Computed values

According to r2SCAN-L, SnTiSSe3 (space group Pm) has an average DOS within approximately ±0.2 eV of the Fermi level of 0.235 states/eV per atom.

At the HSE06+D3(BJ) level, AlGaO3 (space group Cmc21, no. 36) shows a calculated direct band gap of 4.959 eV and a median of the optical transition energies of 13.15 eV. Measurements on AlGaO3 (alloy, R-3c) find a band gap of 6.45 eV (film, XPS energy-loss onset).

At the DFT-LDA level, an atomically thin sheet of GST124 (uniaxial strain εxx = +2%, x ∥ shortest lattice vector) (remark: doubtful) shows a VBM depth below vacuum of 5.28 eV.

According to HSE, Hf3Sc5N8 (space group R-3m, no. 166) has an atomic volume of 11.4 Å3/atom.

According to HSE, RhV3Hf2 (space group R-3m, no. 166) has a calculated electronic band gap of 0.00 eV.

At the HSE level, MoKCsOF5 (space group Imm2, no. 44) ((010) biaxial strain, ε = -2%) shows a longest Cs–neighbour distance in the first coordination sphere of 3.282 angstrom and a lattice strain Δd/d0 of the (010) planes of 1.345 %.

At the GGA-PBEsol level, Ca3SeTe2 (space group P-3m1, no. 164) (same cell size and shape as Ca3STe2) shows a θD from elastic constants of 284.0 K.

At the rigid-ion Morse (force field) level, ordered Ge0.5Si0.5O2 (space group P-421m, no. 113) (+1.6% equibiaxial strain in (100), other strain components zero) shows a strain energy Es of 9.993 meV per atom and an average in-plane normal stress (+ tensile, − compressive) of 10.87 GPa.

According to PET-OMAD-S (machine-learned potential), MoNb2Ge2 (space group P4/mbm, no. 127) has a bulk modulus of 185 GPa.

According to HSE, ferroelectric lithium tantalate has a calculated direct band gap of 5.280 eV. In the lab, LiTaO3 (R3c) shows a smallest direct gap of 4.9 eV (298 K).

According to r²SCAN, LiAgScAlSe4 (space group Ama2) has an atomic volume of 25.5 Å3/atom.

At the r²SCAN level, Bi3Al4Sb (space group I4mm, no. 107) (remark: doubtful: it relaxed to a cell whose proportions differ from the given one's by over 8%; without LO-TO splitting) shows a highest-frequency Γ mode without LO–TO splitting of 328 cm-1.

According to MACE-MPA-0 (machine-learned potential), WMnBaO6 (space group P312, no. 149) has a shear modulus (VRH average) of 36.20 GPa, an isotropic Young's modulus in the Voigt–Reuss–Hill (VRH) scheme of 95.61 GPa, an elastic stiffness coefficient c11 of 181.4 GPa, an elastic stiffness coefficient c12 of 83.16 GPa, an elastic stiffness coefficient c13 of 45.19 GPa and an elastic stiffness coefficient c33 of 120.0 GPa.

At the HSE12 level, Cu2ZrSb (space group P63/mmc, no. 194) shows an average DOS within approximately ±0.2 eV of the Fermi level of 0.417 states/eV per atom.

According to HSE, MgCa2O2I2 (space group C2/m, no. 12) has a calculated electronic band gap of 4.42 eV.

According to HSE, BaRbTeF (space group P4/nmm, no. 129) has a calculated electronic band gap of 2.60 eV.

According to r²SCAN, Sc2PSe (space group Pmmn, no. 59) ((001) biaxial strain, ε = +0.75%) has an atomic volume of 19.8 Å3/atom.

At the BLYP level, AlZn2Y (space group P63/mmc, no. 194) shows an average DOS within approximately ±0.2 eV of the Fermi level of 0.230 states/eV per atom.

At the N12 level, Ca3SiO (space group Pnma, no. 62) ((010) biaxial strain, ε = +0.5%) (remark: doubtful) shows an atomic volume of 19.8 Å3/atom. Experiment gives unstrained Ca3SiO (Pnma) a volume of 20.98 Å³/atom (diffraction).

According to BLYP, FeCoPt5 (space group R3m) has an average DOS within approximately ±0.2 eV of the Fermi level of 1.003 states/eV per atom, a spin polarization around the Fermi energy of -23.95 % and a maximum local spin moment of 2.914 μB.

According to r2SCAN+D3(BJ), TaZrSTe3 (space group P3m1, no. 156) ((0001) biaxial strain, ε = -3%) has a lattice strain Δd/d0 of the (0001) planes of 2.068 %.

According to DFT-LDA, C5H3I2N (space group Fmm2, no. 42) (under 2 GPa pressure) has a direction-averaged hole mass mh (harmonic mean) of 0.732 m₀.

At the PET-OMAD-S (machine-learned potential) level, ordered AlAs0.4Sb0.6 (space group R-3m, no. 166) shows an elastic stiffness coefficient c44 of 41.89 GPa, a polycrystalline Poisson's ratio ν (Hill average) of 0.304, a speed of sound (longitudinal, polycrystalline) of 4.563 km s⁻¹, a transverse wave speed cT in a polycrystalline solid of 2.423 km s⁻¹ and a θD from elastic constants of 292.8 K.

At the GGA-PBEsol level, ZnNiCoO4 (space group Imma, no. 74) (under 5 GPa pressure) shows a magnetization M of 0.14 μB per atom.

At the r²SCAN level, PbCsSiO3F (space group P-6m2, no. 187) shows a direction-averaged hole mass mh (harmonic mean) of 0.815 m₀.

According to GGA-PBEsol, ZnCdTe2 (space group P-4m2) has a CBM effective mass of 0.07 m₀.

At the optB88-vdW level, ordered In0.75Ga0.25Te0.25Se0.5S0.25 (space group P2/m, no. 10) (applied [100]–[010] shear of +2.25%) shows a calculated electronic band gap of 0.39 eV.

At the rev-vdW-DF2 level, ferrous chloride (space group R-3m, no. 166) shows a crystal density of 3.451 g/cm3, a mean nearest-neighbor separation of 2.449 angstrom, a cell length a of 3.471 angstrom, a unit-cell edge length c of 17.54 angstrom and a mean Fe-site bond distance (CN = 6) of 2.449 angstrom. Measurements on FeCl2 (R-3m) find a density of 3.162 g/cm³ (298 K) and a = 3.593, c = 17.6 Å (CdCl2 type, 298 K).

According to HSE12s, tungsten dioxide (space group I41/amd, no. 141) has an average DOS within approximately ±0.2 eV of the Fermi level of 0.214 states/eV per atom.

At the GGA-PBEsol level, MnCoPtAu6 (space group Cm) shows an atomic volume of 15.8 Å3/atom.

At the PET-OMat-S (machine-learned potential) level, Ir7Ta (space group Fm-3m, no. 225) shows a shear modulus (VRH average) of 193.5 GPa, an isotropic Young's modulus in the Voigt–Reuss–Hill (VRH) scheme of 482.5 GPa, an elastic stiffness coefficient c11 of 513.1 GPa, an elastic stiffness coefficient c12 of 219.5 GPa, an elastic stiffness coefficient c44 of 232.9 GPa and a polycrystalline Poisson's ratio ν (Hill average) of 0.247.

At the CHGNet 0.3.0 (machine-learned potential) level, AlCu6Ti5 (space group Immm, no. 71) ((010) biaxial strain, ε = +0.8%) shows a strain energy Es of 0.195 meV per atom and an average in-plane normal stress (+ tensile, − compressive) of 0.198 GPa.